With PBEsol, we obtain for Sc2Y2Si3(11-20) surface (#187) (t_film = 4.7 Å) an electron affinity of 3.4 eV.
Calculations on the (110) surface of zinc-blende InP (F-43m) (10.4 Å film) with HSE06@PBE yield an electron affinity of 3.9 eV. As measured, it has an electron affinity of 4.4 eV ((110) face, derived from the photoelectric threshold).
With optB88-vdW, we obtain for a sheet of SnZrO4 an electron affinity of 5.9 eV.
Calculations on Ga5P3As2(11-20) surface (#160) (t_film = 7.9 Å) with LDA yield an electron affinity of 4.2 eV.